DFT results

According to r2SCAN+SOC, SnMoTi2 (Cmcm) has a computed Eg of 0.00 eV. At the SG4 level, ordered Zr0.25Ti0.75Si (Cm) (uniaxially strained by -2% along [100]) shows a D(E) averaged from about 0.2 eV below to about 0.2 eV above EF of 0.395 states/eV per atom, an elastic strain energy of 3.409 meV atom⁻¹ and an axial stress under uniaxial loading (tensile positive) of -3.295 GPa. Experiment gives unstrained SnO2 (P42/mnm) a volume of 11.92 Å³/atom (diffraction). At the r²SCAN level, rutile tin(IV) oxide (uniaxially strained by -1.2% along [100]) shows a V/N of 12.0 Å³/atom. At the r²SCAN level, zinc orthosilicate-III (Pnma) (+3% shear deformation between [001] and [010]) (remark: without LO-TO splitting) shows an ω_max(Γ) of 1026 1/cm. According to HSE, MgTeSe4 (P2/c) has a computed Eg of 0.00 eV. According to optB86b-vdW, Ag3Te (Pm-3m) has a D(E) averaged from about 0.2 eV below to about 0.2 eV above EF of 0.229 states/eV per atom and an average Fermi velocity of 10.46 10⁵ m/s. At the PET-MAD-S 1.6 (machine-learned potential) level, Ge2S3Se (Pm) (remark: doubtful: it includes the strain energy of another functional's geometry) shows a formation energy per atom of -0.25 eV per atom. According to r2SCANh+SOC, ordered In0.4Al0.6As (R3m) has a computed Eg of 1.59 eV.